Simulation summary

Within MACE-MPA-0 (machine-learned potential), A15 SnZr3 in Pm-3n (remark: without LO-TO splitting) is found to have a highest zone-center phonon of 208 cm⁻¹.
RuNb4VN6 in P3m1 was studied in MACE-MPA-0 (machine-learned potential) (remark: without LO-TO splitting), where its highest zone-center phonon equals 487 cm⁻¹.
Within PET-MAD-S 1.6 (machine-learned potential), SrRa2P2O8 in R-3m (remark: without LO-TO splitting) is found to have a highest zone-center phonon of 1019 cm⁻¹.
Within PET-OMAD-S (machine-learned potential), Ti2SiGe in P2/m ((001) plane strained biaxially by +3%) (remark: without LO-TO splitting) is found to have a highest zone-center phonon of 334 cm⁻¹.
AgO4I in I-42m (+2% biaxial strain in (001), no Poisson relaxation) was studied in PBE+D3(BJ) (remark: without LO-TO splitting), where its highest zone-center phonon equals 760 cm⁻¹.
Pd3Fe in Pm-3m (on the lattice of Ni3Fe) was studied in PBEsol (remark: without LO-TO splitting), where its highest zone-center phonon equals 400 cm⁻¹.
Within MACE-MPA-0 (machine-learned potential), MgHgZnTe3 in P3m1 (-3% biaxial strain in the (0001) plane) (remark: without LO-TO splitting) is found to have a highest zone-center phonon of 253 cm⁻¹.
Os2ThSi2 in I4/mmm (+1.5% uniaxial deformation along [001]) was studied in r2SCAN (remark: without LO-TO splitting), where its highest zone-center phonon equals 394 cm⁻¹.
Within SevenNet-0 (machine-learned potential), β′-ZnAu (remark: without LO-TO splitting) is found to have a highest zone-center phonon of 104 cm⁻¹.
3C-silicon carbide in F-43m was studied in PBE (remark: without LO-TO splitting), where its highest zone-center phonon equals 776 cm⁻¹. As measured, it has a highest zone-centre phonon of 797.5 cm⁻¹ (3C (zinc blende), 292 K, FTIR reflectance).
Within PET-MAD-S 1.6 (machine-learned potential), SnSi5C3Ge3 in P3m1 (remark: without LO-TO splitting) is found to have a highest zone-center phonon of 853 cm⁻¹.
Within PET-OMAD-S (machine-learned potential), BaIn2 in P4/nmm (-4.5% uniaxial strain along [110], other dimensions held) (remark: without LO-TO splitting) is found to have a highest zone-center phonon of 138 cm⁻¹.
NiSi3P4 in I-42m was studied in MACE-MPA-0 (machine-learned potential) (remark: without LO-TO splitting), where its highest zone-center phonon equals 393 cm⁻¹.
ScTlO2 in R-3m was studied in LDA (remark: without LO-TO splitting), where its highest zone-center phonon equals 519 cm⁻¹.
Within LDA, ZnLiF3 in Pm-3m (remark: without LO-TO splitting) is found to have a highest zone-center phonon of 751 cm⁻¹.
CuPdLi in Imma was studied in SevenNet-0 (machine-learned potential) (remark: without LO-TO splitting), where its highest zone-center phonon equals 339 cm⁻¹.
RhCuAl in P3m1 (at 9 GPa) was studied in PBEsol (remark: without LO-TO splitting), where its highest zone-center phonon equals 393 cm⁻¹.
fluorite CdF2 in Fm-3m was studied in r2SCAN (remark: without LO-TO splitting), where its highest zone-center phonon equals 312 cm⁻¹. Measurements on it find a highest zone-centre phonon of 315 cm⁻¹ (300 K, Raman scattering).
Within MACE-MPA-0 (machine-learned potential), PtGeSeTe in R3m (remark: without LO-TO splitting) is found to have a highest zone-center phonon of 149 cm⁻¹.
alpha-PbO in P4/nmm was studied in LDA (remark: without LO-TO splitting), where its highest zone-center phonon equals 422 cm⁻¹.
YGa2N3 in P-3m1 was studied in PET-MAD-S 1.6 (machine-learned potential) (remark: without LO-TO splitting), where its highest zone-center phonon equals 664 cm⁻¹.
Ga2AlP2As in Imm2 was studied in PBE (remark: without LO-TO splitting), where its highest zone-center phonon equals 411 cm⁻¹.
Within PBEsol, CdO (cadmium(II) oxide) in F-43m (remark: without LO-TO splitting) is found to have a highest zone-center phonon of 336 cm⁻¹. When CdO (rocksalt, Fm-3m) is measured, the highest zone-centre phonon is 262 cm⁻¹ (infrared measurements).
NbTaS8 in P422 was studied in PBEsol (remark: without LO-TO splitting), where its highest zone-center phonon equals 379 cm⁻¹.
CuGaF4 in Cmmm was studied in SevenNet-l3i5 (machine-learned potential) (remark: without LO-TO splitting), where its highest zone-center phonon equals 445 cm⁻¹.
Zn7MgTe8 in Pm was studied in SevenNet-l3i5 (machine-learned potential) (remark: without LO-TO splitting), where its highest zone-center phonon equals 254 cm⁻¹.
NbSiC2 in P63mc (at p = 5 GPa) was studied in PET-OMAD-S (machine-learned potential) (remark: without LO-TO splitting), where its highest zone-center phonon equals 746 cm⁻¹.
Al2Ir in P4/mmm (+1.5% uniaxial deformation along [110]) was studied in RPBE (remark: without LO-TO splitting), where its highest zone-center phonon equals 363 cm⁻¹.
Within GFN1-xTB (tight binding), GaP in P63/mmc (remark: doubtful: it relaxed to a cell whose proportions differ from the given one's by over 8%; without LO-TO splitting) is found to have a highest zone-center phonon of 387 cm⁻¹. In the lab, GaP (F-43m) shows a highest zone-centre phonon of 364.8 cm⁻¹ (far-infrared ellipsometry).
Zn2Ta in Fd-3m (lattice fixed to that of MgZn2) was studied in PET-MAD-S 1.6 (machine-learned potential) (remark: without LO-TO splitting), where its highest zone-center phonon equals 284 cm⁻¹.
Within SevenNet-0 (machine-learned potential), Li2Ti in P63/mmc (remark: without LO-TO splitting) is found to have a highest zone-center phonon of 598 cm⁻¹.
InAgCl2 in R-3m was studied in PBEsol (remark: without LO-TO splitting), where its highest zone-center phonon equals 186 cm⁻¹.